Calculated properties

Compound; Symmetry; Case; Theory; Remark; Result; experiment
Co5PdMn2; R3m; -; SevenNet-l3i5 (machine-learned potential); -; formation energy 0.0 eV atom⁻¹; -
MgCdPd4Ga2; P4/mmm; -; DFT (r2SCAN); -; formation energy -0.6 eV atom⁻¹; -
CdZrF6; R-3, No. 148; -; DFT (PBEsol); -; "lattice parameter along the a axis 5.935 angstrom; c-axis lattice parameter 14.62 angstrom; density ρ 3.547 g/cm³; average nearest-neighbor distance ⟨dNN⟩ 2.028 angstrom"; -
Sc2Mn2Ga2C; C2/m, No. 12; at 10 GPa; DFT (PBEsol); -; "first-shell Mn bond distance (max.) 1.801 angstrom; relative volume change -6.149 %"; -
Si4CSn2Ge; P1, No. 1; ordered, space group Cm, 100% unlike pairs; DFT (r2SCAN); -; "lattice parameter along the a axis 3.884 angstrom; b lattice parameter 6.636 angstrom; c-axis lattice parameter 6.842 angstrom; density ρ 4.332 g/cm³; average nearest-neighbor distance ⟨dNN⟩ 2.251 angstrom"; -
Ba2LuInAu2Te6; C2/m, No. 12; -; hybrid DFT (HSE06); -; calculated smallest valence-to-conduction band gap at the same k-point 0.415 eV; -
huanzalaite (MgWO4); -; ε_biax = -0.5% in the (001) plane; r2SCAN+rVV10; -; "strain energy per atom 0.640 meV per atom; mean in-plane stress (negative in compression) -1.450 GPa"; -
USSe; Pnma, No. 62; uniaxially strained by +0.5% along [100]; DFT (r2SCAN); -; calculated energy band gap 0.0 eV; -
Mn2IrCo2PtAl2; P-4m2, No. 115; -; hybrid DFT (HSE06); -; net magnetic moment μ 1.3 μB per atom; -
TiSn3SSe7; P3m1, No. 156; ε_biax = -1.5% in the (0001) plane; HSE06+D3; -; V/N 25 A^3/atom; -
Ce2Rh3Al; R-3m; on the lattice of La2Rh3Al; DFT (PBEsol); -; "single-crystal elastic constant C13 76.04 GPa; single-crystal elastic constant C33 217.1 GPa; single-crystal elastic constant C44 14.82 GPa; highest spin magnetic moment among all atomic sites 0.362 μB; Poisson's ratio νH in the Hill approximation 0.344; vL (polycrystal) 4.081 km s⁻¹"; -
Li2MgCl2Br2; Cmmm, No. 65; -; SevenNet-0+D3(BJ) (machine-learned potential); without LO-TO splitting; ω_max(Γ) 335 cm-1; -
XeF4; I4/m, No. 87; at 4 GPa; RS-DDH+SOC; -; calculated energy band gap 6.2 eV; -
Ti2Ni2In; P4/mbm, No. 127; -; DFT (r2SCAN); -; electronic density of states near the Fermi level (within about 0.2 eV) 0.553 states/eV per atom; -
Cd2TaN3; C2/m, No. 12; uniaxially strained by +1.6% along [100]; hybrid DFT (HSE06); -; "calculated smallest valence-to-conduction band gap at the same k-point 2.266 eV; strain energy per atom 2.145 meV per atom; axial stress under uniaxial loading (tensile positive) 3.386 GPa"; -
Nb4W2RuCu; R-3m, No. 166; -; hybrid DFT (HSE06); -; formation energy -0.1 eV atom⁻¹; -
B2NP; Pmma, No. 51; -; r2SCAN+D3(BJ); -; V/N 12 A^3/atom; -
HfZr2S3Se3; R3, No. 146; uniaxially strained by -1% along [11-20]; r2SCAN+D3(BJ); -; calculated energy band gap 0.8 eV; -
demicheleite-(Cl) (BiSCl); -; -; PET-MAD-S 1.6+D3(BJ) (machine-learned potential); -; V/N 26 A^3/atom; volume = 25.79 Å³/atom (diffraction)
Sn2ZrSe5Te; P3m1, No. 156; -; hybrid DFT (HSE06); doubtful: it includes the strain energy of another functional's geometry; formation energy -0.7 eV atom⁻¹; -
Nb2RuIrO8; Imm2, No. 44; ε_biax = +0.5% in the (001) plane; TPSS; -; net magnetic moment μ 0.1 μB per atom; -
Mn5In2Al; I4/mmm, No. 139; -; DFT (PBEsol); -; "single-crystal elastic constant C13 109.0 GPa; single-crystal elastic constant C33 183.7 GPa; single-crystal elastic constant C44 96.57 GPa; highest spin magnetic moment among all atomic sites 2.307 μB; Poisson's ratio νH in the Hill approximation 0.292; vL (polycrystal) 5.406 km s⁻¹"; -
Pb3GeS2Se2; Cmmm, No. 65; -; TASK; -; median of the optical transition energies 3.443 eV; -
4H-ZnS; -; uniaxially strained by +1% along [0001]; DFT (PBEsol); -; V/N 19 A^3/atom; unstrained ZnS (4-layer polytype, P63mc): volume = 19.81 Å³/atom (diffraction)
TiIrCuIn; F-43m, No. 216; -; DFT (LDA); -; calculated energy band gap 0.0 eV; -
Cu2Fe2TeO6; C2/m; -; PET-OMat-S (machine-learned potential); without LO-TO splitting; ω_max(Γ) 492 cm-1; -
Sr2InBiO2Te3; Cm; -; DFT (r2SCAN); -; electron effective mass 0.43 m_e; -
C6H8N2O2; P2_1/c, No. 14; ε_biax = +1% in the (010) plane; r2SCAN+D3(BJ); -; V/N 9 A^3/atom; unstrained C6H8N2O2 (P21/c): volume = 9.13 Å³/atom (100 K, diffraction)
CaMgCu2Al2; P-3m1, No. 164; -; SevenNet-0 (machine-learned potential); -; "single-crystal elastic constant C44 21.13 GPa; Poisson's ratio νH in the Hill approximation 0.321; vL (polycrystal) 5.155 km s⁻¹; transverse wave speed cT in a polycrystalline solid 2.646 km s⁻¹; Debye temperature from elastic constants 333.0 K"; -
Sc4TiSe3; Cmmm; -; hybrid DFT (HSE06); not the ground state; V/N 21 A^3/atom; -
PuO; R-3m; +2.4% uniaxial strain along [1-100]; hybrid DFT (HSE06); doubtful: the cells may be in different spin or electronic states, so their differences needn't come from the stated change; net magnetic moment μ 0.0 μB per atom; -
ScInAlN3; P3m1, No. 156; uniaxially strained by -2.4% along [0001]; hybrid DFT (HSE06); -; calculated energy band gap 2.1 eV; -